Computed values

compound  symmetry  system  method  remark  result  observed
RaCd2Sb2  P-3m1, trigonal  -  hybrid DFT (HSE06)  -  calculated smallest direct gap 0.478 eV  -
Cd2P3I  C2/c  (010) surface, 13.9 Å film  DFT-PBEsol  -  calculated smallest direct gap 0.220 eV  bulk Cd2P3I (Cc): band gap = 1.83 eV
ordered Mg0.5Zn0.5O(100) surface  Pmma, orthorhombic  10.6 Å film  r²SCAN+D4  -  calculated smallest direct gap 3.069 eV  Mg0.5Zn0.5O (alloy, P63mc): band gap = 4.5 eV (film)
LaRu2AlO6(010) surface  Pmn21, orthorhombic  11.1 Å film  hybrid DFT (HSE06)  doubtful  calculated smallest direct gap 0.446 eV  -
CaC4O4 (calcium squarate)  I41/amd, tetragonal  (110) surface, 7.3 Å film  HISS  -  calculated smallest direct gap 5.835 eV  -
SrAu2SiSe4(010) surface  I222, orthorhombic  19.3 Å film  hybrid DFT (HSE06)  -  calculated smallest direct gap 2.047 eV  -
RbAuTe(11-20) surface  P63/mmc, hexagonal  7.0 Å film  hybrid DFT (HSE06)  -  calculated smallest direct gap 2.213 eV  -
Cs2SbOF5(100) surface  I4mm, tetragonal  9.5 Å film  hybrid DFT (HSE06)  -  calculated smallest direct gap 5.035 eV  -
RbCaF3 (rubidium calcium trifluoride)  P4/mbm, tetragonal  (100) surface, 12.5 Å film  hybrid DFT (HSE06)  -  calculated smallest direct gap 7.589 eV  bulk RbCaF3 (perovskite, Pm-3m): band gap = 10.8 eV (impurity luminescence excitation spectrum)
AlBiS2(11-20) surface  R-3m, rhombohedral  10.5 Å film  DFT-PBEsol  -  calculated smallest direct gap 0.587 eV  -
MgCdTe2  Cm  (010) surface, 6.9 Å film  hybrid DFT (HSE06)  -  calculated smallest direct gap 2.752 eV  -
In2HfCl2Br4(001) surface  C2/m, monoclinic  17.9 Å film  hybrid DFT (HSE06)  -  calculated smallest direct gap 3.873 eV  -
SnGeS2Se2  P21/m, monoclinic  freestanding sheet, 1 layer  rVV10  -  calculated smallest direct gap 0.336 eV  -
baddeleyite-type TaNO  -  -  HSE12  -  calculated smallest direct gap 3.733 eV  smallest direct gap = 2.67 eV (powder, optical)
Cs2CdGeTe4(100) surface  I-42m, tetragonal  18.0 Å film  DFT (r2SCAN)  -  calculated smallest direct gap 1.276 eV  -
ordered In0.5Al0.5S(110) surface  C2/m, monoclinic  10.1 Å film  DFT-PBEsol  -  calculated smallest direct gap 0.635 eV  -
Ra2GeO4(001) surface  I4/mmm, tetragonal  6.7 Å film  HSE12s  -  calculated smallest direct gap 3.071 eV  -
CdGa2HfO6  P-3m1  -  DFT-PBEsol  -  calculated smallest direct gap 1.128 eV  -
hexagonal boron nitride  -  freestanding sheet, 5 layers  hybrid DFT (HSE06)  -  calculated smallest direct gap 6.102 eV  BN (hexagonal (layered), P63/mmc): smallest direct gap = 6.42 eV (film, 300 K, photocurrent excitation spectroscopy)
Hf2SnSSe5  Cm  sheet, 1 layer  HISS  -  calculated smallest direct gap 1.922 eV  -
RaBe2P2(100) surface  I4/mmm, tetragonal  5.6 Å film  hybrid DFT (HSE06)  -  calculated smallest direct gap 0.675 eV  -
AlAsSiS  P3m1  -  HSEsol  -  calculated smallest direct gap 2.780 eV; hole mass (harmonic mean over directions) 0.526 m_e  -
SrTiF6 (strontium fluorotitanate)  R-3m, rhombohedral  (11-20) surface, 3.6 Å film  hybrid DFT (HSE06)  -  calculated smallest direct gap 7.003 eV  -
Cs2PbBrI3(010) surface  Immm, orthorhombic  9.3 Å film  hybrid DFT (HSE06)  -  calculated smallest direct gap 2.896 eV  -
GaAl4P4As  Imm2  -  mTASK  -  calculated smallest direct gap 2.446 eV  -
WSTe  Pm  -  sX-LDA  -  calculated smallest direct gap 1.296 eV; hole mass (harmonic mean over directions) 1.373 m_e  -
MgAg2TiS4(100) surface  I-4, tetragonal  11.3 Å film  hybrid DFT (HSE06)  -  calculated smallest direct gap 2.306 eV  -
BeZnS2(11-20) surface  Cm, monoclinic  3.6 Å film  hybrid DFT (HSE06)  -  calculated smallest direct gap 4.893 eV  -
GaAl2P3(110) surface  C2221, orthorhombic  5.2 Å film  DFT-PBEsol  -  calculated smallest direct gap 1.671 eV  -
ScAsTe(100) surface  P4/nmm, tetragonal  3.9 Å film  HSE12s+SOC  -  calculated smallest direct gap 0.718 eV  -
CaMgTaN3(100) surface  P21/m, monoclinic  11.5 Å film  BEEF-vdW  -  calculated smallest direct gap 0.407 eV  -
CdHgZn2Te4(010) surface  Cm, monoclinic  8.8 Å film  HSE12  -  calculated smallest direct gap 2.491 eV  -